Computed values

LDA run on Ga4AlP2As3 (space group R3m, no. 160) (remark: without LO-TO splitting) finished: top optical phonon = 441 cm-1
r2SCAN run on ilmenite nickel titanium oxide, (10-11)-oriented surface, 8.4 Å film finished: surface energy = 1.47 J/m2
PBE run on MnNi2Ge2 (space group Cmcm) finished: net moment = 0.74 μB/atom
MACE-MPA-0 (machine-learned potential) run on molybdenum mononitride (MoN) (space group P6_3/mmc, no. 194), (11-20)-oriented surface, 4.3 Å film finished: surface energy = 1.98 J/m2
PBEsol run on Ni2Cu3, slab cut parallel to the (001) plane, about 12 Å thick ({110} on the underlying cubic axes), with Au for the outermost Cu finished: work function = 5.25 eV
rev-vdW-DF2 run on Ga2TeS (space group R3m), sheet, 1 layer finished: hole mass (harmonic mean over directions) = 0.175 m_e
r2SCAN run on NbCrC (space group P4/nmm, no. 129), (100)-oriented surface, 4.6 Å film (remark: doubtful) finished: net moment = 0.27 μB/atom
PBE run on Cd3BeS2Se2 (space group Cmm2, no. 35), In_Be, 1 in 4 finished: calculated widest gap near the Fermi level = 0.991 eV, calculated gap between filled and empty levels = 0.000 eV
HSE06@PBE run on 2H-WS2 (space group P63/mmc), sheet, 1 layer finished: calculated band gap = 2.35 eV; vs experimental value: WS2 (monolayer, P63/mmc): optical gap 2.01 eV (monolayer, 295 K, photoluminescence)
LAK run on WC-type NbN (space group P-6m2), neutral O interstitial, 36-atom cell finished: density of states within about 0.4 eV of the Fermi level = 0.065 states/eV per atom
PBE run on CaPd2As2, slab cut parallel to the (100) plane, about 9 Å thick (on the ordered crystal's own axes), with Si for the outermost As (remark: doubtful) finished: density of states within about 0.2 eV of the Fermi level = 0.601 states/eV per atom
optB88-vdW run on MoAl5 (space group P6_322, no. 182), (10-10)-oriented surface, 12.7 Å film finished: density of states within about 0.2 eV of the Fermi level = 0.333 states/eV per atom